DFT results

| crystal | space group | case | functional | remark | mean atomic volume [Å³/atom] | observed |
|---|---|---|---|---|---|---|
| Ca3V2O7 | I4/mmm | - | OFR2 | - | 11.2 | - |
| In4SbSe3 | I4/mmm, tetragonal | - | DFT (PBEsol) | - | 25.1 | - |
| GeBi2Te4 | R-3m, rhombohedral | +2% (10-10) biaxial strain | r2SCAN+rVV10 | - | 33.5 | unstrained GeBi2Te4 (R-3m): volume 29.61 Å³/atom (diffraction) |
| Nb12WO33 | C2, monoclinic | -1% (100) biaxial strain | DFT (r2SCAN) | - | 13.8 | - |
| Ba2ZnWO6 | Fm-3m | - | SevenNet-l3i5 (machine-learned potential) | - | 14.1 | volume 13.37 Å³/atom (diffraction) |
| SrAu2Ga2 | P4/nmm, tetragonal | 2 GPa | hybrid DFT (HSE06) | - | 21.1 | - |
| RhC6N6H3 | P-31m, trigonal | - | rVV10 | doubtful: it relaxed to a cell whose proportions differ from the given one's by over 8% | 13.7 | - |
| Cr5Ir | P4/mmm | -3% biaxial strain in the (001) plane | DFT (PBEsol) | - | 11.4 | - |